Boltzmann equation in the hybrid HSE06, with Al's mass set to 69.7 run on Ga₄Al₃Ge₁₄P₇ [#25], temperature: 300, mass of: Al, mass: 69.7 finished: ⟨κl⟩ (300 K, BTE, HSE06, one element assigned a different mass) = 34.89 W/m-K, largest principal value of the HSE06 BTE lattice thermal conductivity tensor at room temperature after mass substitution on one element = 42.64 W/m-K, lattice thermal conductivity along the least conductive direction at room temperature (BTE, HSE06, atomic mass of one element changed) = 27.82 W/m-K, lattice thermal conductivity anisotropy ratio κ_max/κ_min at room temperature (BTE, HSE06, one element's mass changed) = 1.53, HSE06-BTE mean phonon thermal conductivity κph at room temperature with no isotope disorder and the mass of one element substituted = 37.97 W/m-K, phonon ⟨Γ/ω⟩ at room temperature (HSE06, BTE, modified mass for one element) = 0.55 %
HSE06 hybrid DFT run on HgInSbTe [#156] finished: calculated smallest valence-to-conduction band separation at the same k-point = 0.10 eV
HSEsol run on wurtzite ZnTe [P63mc] finished: calculated smallest valence-to-conduction band separation at the same k-point = 2.27 eV, calculated energy gap including spin-orbit interaction = 1.95 eV, crystallographic density Dx = 5.73 g cm⁻³, decomposition energy ΔEd (compound minus competing phases) = 5 meV atom⁻¹; vs observed: ZnTe (F-43m): density 5.636 g/cm³ (300 K); ZnTe (P63mc): band gap 2.3 eV (nanostructure, micro-photoluminescence of single nanowires at room temperature)
r2SCAN meta-GGA run on uvarovite (Ca₃Cr₂Si₃O₁₂), (110) facet finished: ionization potential (IP) = 4.72 eV